Calculated properties

beta-silicon nitride, P dopant on a Si site complexed with O in an interstitial position | DFT (r2SCAN) | E(1+/0) - E_VBM 0.43 eV | E(0/1-) - E_VBM 1.09 eV
Ba3InSe4Br (#140), K dopant on a Ba site, site 8h at 0.15 0.65 0 | r2SCAN+rVV10 with HSE06 band edges (remark: further charges may be stable) | E(1+/0) - E_VBM 0.51 eV | E_CBM - E(1+/0) 2.64 eV | E(0/1-) - E_VBM 0.66 eV | E_CBM - E(0/1-) 2.49 eV
Y2Mo3O12 (P-421m), Mo on Y's site, in the growth that favours it most | r2SCAN with HSE06 band edges | formation energy (EF = Eg/2) 1.12 eV
α-gallium nitride, F dopant on a N site complexed with a Sc dopant on a Ga site | DFT (r2SCAN) | ΔE relative to the closest pair (lowest found, q = +2, d = 3.23 Å) 0.24 eV | ΔE relative to the closest pair (lowest found, q = +2, d = 3.73 Å) 0.30 eV | ΔE relative to the closest pair (lowest found, q = +2, d = 3.74 Å) 0.30 eV | ΔE relative to the closest pair (lowest found, q = +2, d = 4.54 Å) 0.35 eV
Ba3SiI2 (001) surface (#70), terminated by a half-occupied layer of Ba over I | r2SCAN+rVV10 | Ba surface-atom displacement along the outward normal, referenced to the slab center -0.30 Å
Li2O (Pnma), Na on Li's site, site 4c at 0.01 0.25 0.16 | r2SCAN with HSE06 band edges | E(1+/0) - E_VBM 0.88 eV | E_CBM - E(1+/0) 6.61 eV
beta1-Cu3Al (111) surface (#225), terminated by Cu over Al | DFT (r2SCAN) | E_vac − EF 4.15 eV
Ag2W2O7 (P-1), (011) surface, ending in Ag over O | DFT (r2SCAN) | Ag surface-atom displacement along the outward normal, referenced to the slab center -0.45 Å
Sc3Fe2Si3 (#63), dilute B dopant on a Si site | DFT (r2SCAN) (remark: with a chemical potential of -1.07 eV for the replaced atom) | enthalpy of solution from the pure element -0.10 eV
BaSi7N10 (#7), neutral Ba vacancy, Ba-rich | DFT (r2SCAN) | defect formation energy (no ionic relaxation) 9.18 eV | change in total magnetic moment 2 μB
beta-barium hexafluorozirconate, Zr antisite on the Ba site | r2SCAN with HSE06 band edges | emission linewidth at 300 K for hole capture by the +1 charge state 0.82 eV
NbH (Cccm), (110) surface, ending in half a plane of Nb over NbH2 | DFT (r2SCAN) | Nb surface-atom displacement along the outward normal, referenced to the slab center -0.28 Å
Y2CoC (105) surface (#71), terminated by a half-occupied layer of Y over a half-occupied layer of CoC, a half-occupied layer of Y and Y | r2SCAN+rVV10 | on-site magnetic moment μ of the outermost Co atoms 0.49 μB
HoCuS2 (Pnma), (100) surface, ending in S over Ho, from the bulk band edges | DFT (r2SCAN) (remark: 4f levels left out) | E_vac − E_CBM 3.78 eV
NbIr (P4/mmm), (100) surface, ending in Nb over Ir | DFT (r2SCAN) | E_vac − EF 3.67 eV
SrCrO4 (P21/c), (011) surface, ending in O over O and Sr, from the bulk band edges | hybrid DFT (HSE06) | E_vac − E_CBM 4.01 eV
RbOs2O6 (Fd-3m), (210) surface, ending in O over Os2O2 | DFT (r2SCAN) | E_vac − EF 5.51 eV
Sr3ZnPdO6 (#167), Pd vacancy | r2SCAN with HSE06 band edges (remark: further charges may be stable) | E(1+/0) - E_VBM 1.13 eV | E_CBM - E(1+/0) 2.70 eV | E(0/2-) - E_VBM 1.42 eV | E_CBM - E(0/2-) 2.40 eV | E(2-/4-) - E_VBM 1.73 eV | E_CBM - E(2-/4-) 2.10 eV
ZrAl8C7 (#166), dilute O dopant on a C site | DFT (r2SCAN) | solution energy referenced to the solute chemical potential at saturation -0.14 eV | change in volume on solute incorporation -5.2 Å³ per solute atom
Nb3B4 (#71), dilute La dopant on a Nb site | DFT (r2SCAN) | solution energy referenced to the solute chemical potential at saturation 3.97 eV | change in volume on solute incorporation 13.8 Å³ per solute atom
bismuth scandate (BiScO3) (#15), (111) face, terminated by a half-occupied layer of O over Bi, from the bulk band edges | hybrid DFT (HSE06) | ionisation energy 6.00 eV
β-yttrium fluoride (001) surface, terminated by 2 F over F, from the bulk band edges | DFT (r2SCAN) | E_vac − E_CBM 0.30 eV
defect zincblende Si3P4, P antisite on the Si site, in the growth that favours it most | r2SCAN with HSE06 band edges (remark: further charges may be stable) | formation energy in the +1 charge state with the Fermi level at the valence band maximum 0.18 eV | formation energy in the 0 charge state with the Fermi level at the valence band maximum 1.16 eV
kesterite Cu2BeSnSe4, Sb dopant on a Sn site, in the growth that favours it most | r2SCAN with HSE06 band edges | formation energy (EF = Eg/2) 0.84 eV
TiRe (Pm-3m), dilute Mn solute | DFT (r2SCAN) (remark: it replaces Re) | solution energy referenced to the solute chemical potential at saturation -0.20 eV | change in volume on solute incorporation 1.0 Å³ per solute atom | impurity magnetic moment 3.3 μB
ordered LiTa0.5Nb0.5O3 (#146), Li hopping between interstitial positions, ion charge: 1, path: the easiest | r2SCAN on a learned potential's paths | E_mig 0.79 eV
zincblende indium phosphide, Mo dopant on an In site | DD-RSH-CAM | emission linewidth at 300 K for hole capture by the 0 charge state 0.20 eV
cadmium sulfide (CdS) (#186), S vacancy, site 2a at 0 0 0.19 | hybrid DFT (HSE06) | E(2+/0) - E_VBM 1.32 eV | E_CBM - E(2+/0) 0.86 eV
TbNi2B2C (#139) | DFT (r2SCAN) | atomic volume 10.8 Å^3/atom [measured: volume 10.96 Å³/atom (diffraction)]
ordered AgBSe0.5S1.5 (#5), S vacancy, site 4c at 0.26 0.22 0.35 | r2SCAN with HSE06 band edges | E(2+/0) - E_VBM 0.83 eV | E_CBM - E(2+/0) 1.91 eV | E(0/1-) - E_VBM 2.01 eV | E_CBM - E(0/1-) 0.73 eV | E(1-/2-) - E_VBM 2.30 eV | E_CBM - E(1-/2-) 0.44 eV
rubidium hexachloroplatinate (Rb2PtCl6) (#225), Rb vacancy | r2SCAN+rVV10 with HSE06 band edges (remark: further charges may be stable) | E(0/1-) - E_VBM 0.97 eV | E_CBM - E(0/1-) 2.18 eV
ZrSi2O6 (#15), interstitial Zr | hybrid DFT (HSE06) | E(1+/0) - E_VBM 5.60 eV | E_CBM - E(1+/0) 1.18 eV | E(0/1-) - E_VBM 5.95 eV | E_CBM - E(0/1-) 0.84 eV | E(1-/2-) - E_VBM 6.38 eV | E_CBM - E(1-/2-) 0.41 eV